SiC in P3m1, No. 156 was studied in GGA-PBE, where its wavenumber of the lowest-lying optical phonon at the Brillouin zone centre (negative if imaginary) equals 164.7 cm-1, its ⟨ε∞⟩ equals 7.081, its isotropically averaged refractive index n(λ → ∞) equals 2.661 and its double refraction (ne − no) equals 0.039. When SiC (phase not stated) is measured, the electronic permittivity is 6.7 (approximate). When SiC (wurtzite, P63mc) is measured, the refractive index is 2.654. When SiC (α (4H or 6H)) is measured, the size of the birefringence is 0.043 (single crystal, at 589 nm).
Within GGA-PBE, TiZnO3 in Pm-3m, No. 221 (at 8 GPa) (remark: doubtful) is found to have a DOS within ~0.2 eV of EF of 0.069 states/eV per atom.
3R-NbSe2 (-4.5% biaxial strain in the (0001) plane) was studied in optB88-vdW, where its volume per atom equals 21.4 Å3/atom. As measured, unstrained NbSe2 (R3m) has a volume of 21.62 Å³/atom (diffraction).
Within GGA-PBEsol, ferroelectric orthorhombic ZrO2 (+1.2% uniaxial strain along [100]) is found to have a volume per atom of 11.3 Å3/atom. Experimentally, unstrained ZrO2 (Pca21) has a volume of 11.28 Å³/atom (diffraction).
Within r²SCAN, AlBiPAs in R3m, No. 160 is found to have a volume per atom of 27.3 Å3/atom.
Co2Li9Ca in P6/mmm, No. 191 was studied in GGA-PBEsol, where its formation energy equals 0.28 eV/atom.
SnGaAg2Cu4 in Amm2, No. 38 (-1% biaxial strain in the (010) plane) was studied in MACE-MPA-0 (machine-learned potential), where its volume per atom equals 15.2 Å3/atom.
Ag2Se in I4/mmm, No. 139 was studied in PBE+D3(BJ) (remark: without LO-TO splitting), where its highest phonon wavenumber at q = 0 (without LO–TO splitting) equals 88 cm-1.
VSn4S9Se in P3m1 (-1.2% biaxial strain in the (0001) plane) was studied in DFT-LDA, where its magnetic moment per atom equals 0.07 μB per atom.
Within r²SCAN, YKO2 in R-3m, No. 166 is found to have a volume per atom of 16.0 Å3/atom.
LuFeO3 in Cc was studied in PBE+U, where its computed band gap on the k-point mesh, which may exceed the true gap (0 if below 0.1 eV) equals 1.75 eV.
wurtzite LiBr in P63mc, No. 186 was studied in WC, where its computed smallest direct gap equals 4.840 eV. In the lab, LiBr (Fm-3m) shows a band gap of 7.6 eV.